{"formula": "Bi3AsS2Se4", "sg": "Cm, No. 8", "xc": "rVV10", "remark": "without LO-TO splitting", "highest zone-center phonon frequency [cm⁻¹]": 220}
{"formula": "LiMgPtBi", "sg": "F-43m, No. 216", "xc": "PET-MAD-S 1.6 (machine-learned potential)", "remark": "without LO-TO splitting", "highest zone-center phonon frequency [cm⁻¹]": 294}
{"formula": "Y2CdCu", "sg": "P4/mmm, No. 123", "xc": "PET-MAD-S 1.6 (machine-learned potential)", "remark": "without LO-TO splitting", "highest zone-center phonon frequency [cm⁻¹]": 183}
{"formula": "NbVB8", "sg": "C2/m, No. 12", "case": "6 GPa", "xc": "DFT (PBEsol)", "remark": "without LO-TO splitting", "highest zone-center phonon frequency [cm⁻¹]": 916}
{"formula": "BSiPN4", "sg": "R3, No. 146", "xc": "r2SCAN+D4", "remark": "without LO-TO splitting", "highest zone-center phonon frequency [cm⁻¹]": 1403}
{"formula": "LiZrRhPb", "sg": "F-43m, No. 216", "xc": "DFT-LDA", "remark": "without LO-TO splitting", "highest zone-center phonon frequency [cm⁻¹]": 374}
{"formula": "HgCN2", "sg": "P21/c, No. 14", "case": "ε_biax = +3% in the (010) plane", "xc": "r2SCAN+rVV10", "remark": "without LO-TO splitting", "highest zone-center phonon frequency [cm⁻¹]": 2111}
{"formula": "TaAs", "sg": "I41md", "case": "+0.5% uniaxial strain along [001]", "xc": "DFT (PBEsol)", "remark": "without LO-TO splitting", "highest zone-center phonon frequency [cm⁻¹]": 258, "experiment": "unstrained TaAs (non-centrosymmetric body-centred tetragonal, I41md): highest zone-centre phonon = 260.9 cm⁻¹ (single crystal, 300 K, polarized Raman scattering)"}
{"formula": "Mg2PbSiSb4", "sg": "I-4", "case": "+0.8% biaxial strain in the (001) plane", "xc": "DFT (r2SCAN)", "remark": "without LO-TO splitting", "highest zone-center phonon frequency [cm⁻¹]": 326}
{"formula": "Sc3GeSe2", "sg": "Immm, No. 71", "case": "+3% strain along the [100] axis, no transverse cell relaxation", "xc": "hybrid DFT (HSE06)", "remark": "without LO-TO splitting", "highest zone-center phonon frequency [cm⁻¹]": 259}
{"formula": "Cd2Sn2ZnSe5", "sg": "R3m, No. 160", "xc": "DFT (r2SCAN)", "remark": "without LO-TO splitting", "highest zone-center phonon frequency [cm⁻¹]": 204}
{"formula": "La2NiCuGe2", "sg": "P-6m2, No. 187", "xc": "hybrid DFT (HSE06)", "remark": "without LO-TO splitting", "highest zone-center phonon frequency [cm⁻¹]": 213}
{"formula": "La6Cu2SiGeSe14", "sg": "P3, No. 143", "case": "-3.6% axial strain in the [1-100] direction", "xc": "DFT (PBEsol)", "remark": "without LO-TO splitting", "highest zone-center phonon frequency [cm⁻¹]": 424}
{"formula": "RbNa2SbO4", "sg": "I-42m, No. 121", "xc": "r2SCAN+D3(BJ)", "remark": "without LO-TO splitting", "highest zone-center phonon frequency [cm⁻¹]": 723}
{"formula": "NiAl4Sn", "sg": "P4/mmm, No. 123", "xc": "DFT (r2SCAN)", "remark": "without LO-TO splitting", "highest zone-center phonon frequency [cm⁻¹]": 355}
{"formula": "Ba2CoSi", "sg": "R3m, No. 160", "xc": "DFT (r2SCAN)", "remark": "without LO-TO splitting", "highest zone-center phonon frequency [cm⁻¹]": 286}
{"formula": "YNbO4", "sg": "Cmc21, No. 36", "xc": "MACE-MPA-0 (machine-learned potential)", "remark": "without LO-TO splitting", "highest zone-center phonon frequency [cm⁻¹]": 861, "experiment": "YNbO4 (M fergusonite (monoclinic), C2/c): highest zone-centre phonon = 832 cm⁻¹ (Raman-active modes only, Raman spectroscopy)"}
{"formula": "MgSiO3 post-perovskite", "case": "strained +1.12% in shear between [010] and [100]", "xc": "HISS", "remark": "without LO-TO splitting", "highest zone-center phonon frequency [cm⁻¹]": 866, "experiment": "unstrained MgSiO3 (R-3): highest zone-centre phonon = 802 cm⁻¹ (powder, 293 K, Raman spectroscopy)"}
{"formula": "CaLuS2", "sg": "P63/mmc, No. 194", "xc": "PET-OMAD-S (machine-learned potential)", "remark": "without LO-TO splitting", "highest zone-center phonon frequency [cm⁻¹]": 282}
{"formula": "Cs2MoOBr5", "sg": "I4mm, No. 107", "xc": "hybrid DFT (HSE06)", "remark": "without LO-TO splitting", "highest zone-center phonon frequency [cm⁻¹]": 1021}
{"formula": "Y3RuZn2", "sg": "P4/mmm, No. 123", "xc": "SevenNet-l3i5 (machine-learned potential)", "remark": "without LO-TO splitting", "highest zone-center phonon frequency [cm⁻¹]": 193}
{"formula": "MnWB4", "sg": "Immm, No. 71", "xc": "DFT (r2SCAN)", "remark": "doubtful; without LO-TO splitting", "highest zone-center phonon frequency [cm⁻¹]": 862}
{"formula": "Ba2FeTaO6", "sg": "Fm-3m", "xc": "PET-OMat-S (machine-learned potential)", "remark": "not the ground state; without LO-TO splitting", "highest zone-center phonon frequency [cm⁻¹]": 732}
{"formula": "Sr6Ca2N4Se", "sg": "R3m, No. 160", "case": "ε_biax = +0.8% in the (0001) plane", "xc": "DFT (PBEsol)", "remark": "without LO-TO splitting", "highest zone-center phonon frequency [cm⁻¹]": 425}
{"formula": "Hf2SiP3", "sg": "P-4m2, No. 115", "xc": "MACE-MPA-0 (machine-learned potential)", "remark": "without LO-TO splitting", "highest zone-center phonon frequency [cm⁻¹]": 284}
{"formula": "TiCoSb", "sg": "P4/nmm, No. 129", "xc": "SevenNet-l3i5 (machine-learned potential)", "remark": "without LO-TO splitting", "highest zone-center phonon frequency [cm⁻¹]": 225, "experiment": "TiCoSb (half-Heusler, F-43m): highest zone-centre phonon = 264 cm⁻¹ (300 K, Raman spectroscopy)"}
{"formula": "In2AlP3", "sg": "Cm, No. 8", "xc": "DFT (PBEsol)", "remark": "without LO-TO splitting", "highest zone-center phonon frequency [cm⁻¹]": 392}
{"formula": "LaYCo", "sg": "Immm", "case": "+0.8% uniaxial strain along [100]", "xc": "DFT (r2SCAN)", "remark": "without LO-TO splitting", "highest zone-center phonon frequency [cm⁻¹]": 179}
{"formula": "stannite-type CuMn2InSe4", "case": "ε_biax = -2.25% in the (001) plane", "xc": "SevenNet-0 (machine-learned potential)", "remark": "without LO-TO splitting", "highest zone-center phonon frequency [cm⁻¹]": 201}
{"formula": "Ca5SeS3Te", "sg": "Cm, No. 8", "case": "fixed Sr5SeS3Te cell", "xc": "DFT (r2SCAN)", "remark": "without LO-TO splitting", "highest zone-center phonon frequency [cm⁻¹]": 205}
{"formula": "Cu2CdGeSe3Te", "sg": "Cm", "xc": "DFT (r2SCAN)", "remark": "without LO-TO splitting", "highest zone-center phonon frequency [cm⁻¹]": 254}
{"formula": "Na2LiAsSe4", "sg": "I-4, No. 82", "xc": "DFT-LDA", "remark": "without LO-TO splitting", "highest zone-center phonon frequency [cm⁻¹]": 395}